Computed values

AuKLi2O2 [I4mm] / PBE / bulk modulus: 53 GPa
NbW4 [C2/m] / PET-MAD-S 1.6 (machine-learned potential) / bulk modulus: 209 GPa
Ir2P [Fm-3m] / PBE / bulk modulus: 282 GPa; vs experiment: bulk modulus = 306 GPa (cubic anti-fluorite (CaF2-type), 300 K, synchrotron powder XRD in diamond anvil cell)
CoGe2Pd [P21] / PET-OMat-S (machine-learned potential) / bulk modulus: 104 GPa
LiH [Fm-3m] / PBE / bulk modulus: 35 GPa; vs experiment: bulk modulus = 31.4 GPa (polycrystal, 298 K, 6Li isotope, adiabatic, ultrasound)
HfSe2 [I-42d] / PBEsol (remark: doubtful: it relaxed to a cell whose proportions differ from the given one's by over 8%) / bulk modulus: 15 GPa
WZ InP / LDA / bulk modulus: 71 GPa; vs experiment: InP (cubic, F-43m): bulk modulus = 71 GPa
ordered Sn0.5Si0.5O2 [I41md] / MACE-MPA-0+D3(BJ) (machine-learned potential) / bulk modulus: 219 GPa
TaSbS8 [P422] / PET-OMat-S (machine-learned potential) / bulk modulus: 46 GPa
CaGa2P2 [P63/mmc] / PBE / bulk modulus: 63 GPa
Cl6PbRb2 [Fm-3m] / SevenNet-0 (machine-learned potential) / bulk modulus: 8 GPa
Bi2Na [Fd-3m] / SevenNet-0 (machine-learned potential) / bulk modulus: 26 GPa